Calculated properties

InAlPSb in Pmc21; PET-OMat-S (machine-learned potential); volume 27.9 Å³ per atom
trigonal W4S5Se3 in #156, pressurized to 1.5 GPa; GFN1-xTB (tight binding); volume 17.2 Å³ per atom
monoclinic Ta5Pt in #12, under biaxial strain of -0.75% in the (100) plane; EAM (force field); volume 17.7 Å³ per atom
monoclinic LiAuO2 in #12; PBEsol; volume 11.2 Å³ per atom
tetragonal KN3 in #140; LDA; volume 14.7 Å³ per atom [observed: volume 16.62 Å³/atom (diffraction)]
Hf4Si2CN in P-3m1; PBEsol; volume 14.8 Å³ per atom
rhombohedral MgPb3SnTe5 in #160; r2SCAN; volume 32.7 Å³ per atom
NiAs-type SnCu in P63/mmc; HSE06; volume 18.9 Å³ per atom [observed: volume 19.33 Å³/atom (diffraction)]
cubic NaSrHgBi in #216; SevenNet-0 (machine-learned potential); volume 31.3 Å³ per atom
C49 TiSi2 in #63; HSE06; volume 14.0 Å³ per atom [observed: TiSi2 (Fddd): volume 14.14 Å³/atom (diffraction)]
rutile VO2 in #136; LDA (remark: doubtful); volume 9.4 Å³ per atom [observed: volume 9.77 Å³/atom (diffraction)]
ceria (CeO2) in Fm-3m, -0.75% uniaxial strain along [001]; PBEsol; volume 13.1 Å³ per atom [observed: unstrained CeO2 (Fm-3m): volume 13.18 Å³/atom (298 K, diffraction)]